DFT results

According to GGA-PBE, TaVO5 (C2/m, no. 12) has a volume of 13.2 Å³ per atom. In the lab, TaVO5 (Pnma) shows a volume of 16.19 Å³/atom (diffraction).

At the GGA-PBEsol level, Ga2Sb2SeSTe4 (Imm2, no. 44) shows a volume of 26.1 Å³ per atom.

According to PET-OMat-S (machine-learned potential), MoRuSi (F-43m) has a volume of 16.3 Å³ per atom.

At the GGA-PBE level, MgZnSSe (P3m1) shows a volume of 23.3 Å³ per atom.

According to PBE+D3(BJ), WMoS2Se2 (P-6m2, no. 187) has a volume of 18.5 Å³ per atom.

At the PBE+D3 level, La2LuAlO6 (C2/m, no. 12) (uniaxial strain ε = +1.6% along [001]) shows a volume of 12.9 Å³ per atom.

According to GGA-PBEsol, InGaSb2 (Pmmn) (at 2 GPa) has a volume of 24.6 Å³ per atom.

According to GGA-PBE, Sr2PbTiO6 (P4mm) has a volume of 15.1 Å³ per atom.

According to revPBE, Sc2AgTiN4 (P-6m2, no. 187) (-1.5% equibiaxial strain in (0001)) has a volume of 13.3 Å³ per atom.

At the DFT-LDA level, Ta4RuAl11 (C222, no. 21) shows a volume of 15.2 Å³ per atom.

At the DFT-LDA level, Sc2PCl (Fmmm) shows a volume of 18.7 Å³ per atom.

According to rigid-ion Morse (force field), GeSiO4 (Cmmm, no. 65) (1.5 GPa) has a volume of 8.8 Å³ per atom.

At the GFN1-xTB (tight binding) level, 3R-MoS2 (R3m, no. 160) (remark: doubtful: it relaxed to a cell whose proportions differ from the given one's by over 8%) shows a volume of 17.8 Å³ per atom. Measurements on it find a volume of 17.73 Å³/atom (diffraction).

According to PET-OMAD-S (machine-learned potential), HfTa3C4 (Pm-3m, no. 221) (5 GPa) has a volume of 11.0 Å³ per atom.

According to r²SCAN, spinel MgRh2O4 has a volume of 11.2 Å³ per atom. As measured, it has a volume of 11.08 Å³/atom (diffraction).

At the r²SCAN level, Ge3SiO8 (Cmmm, no. 65) (+1% equibiaxial strain in (100)) shows a volume of 9.1 Å³ per atom.

At the GGA-PBEsol level, cubic perovskite SrZrO3 shows a volume of 14.0 Å³ per atom. In the lab, SrZrO3 (Pnma) shows a volume of 13.79 Å³/atom (diffraction).

At the GGA-PBE level, AuGaSe2 (P3m1) shows a volume of 26.8 Å³ per atom.

At the TPSS level, PbCaTiZrO6 (F-43m, no. 216) shows a volume of 13.0 Å³ per atom.

According to SevenNet-l3i5 (machine-learned potential), PtNi3Si4 (Pm) has a volume of 12.9 Å³ per atom.

At the GGA-PBE level, SnSSe (R3m, no. 160) (uniaxial strain ε = -1.6% along [1-100]) shows a volume of 26.5 Å³ per atom.

According to GGA-PBEsol, IrMoO5 (Amm2) (-0.8% biaxial strain in the (001) plane) has a volume of 12.8 Å³ per atom.

At the GGA-PBE level, Al4Cr3C6 (R-3m, no. 166) shows a volume of 10.2 Å³ per atom.

At the GGA-PBEsol level, Al4SbAs3 (P-43m, no. 215) (-0.75% equibiaxial strain in (001)) shows a volume of 24.3 Å³ per atom.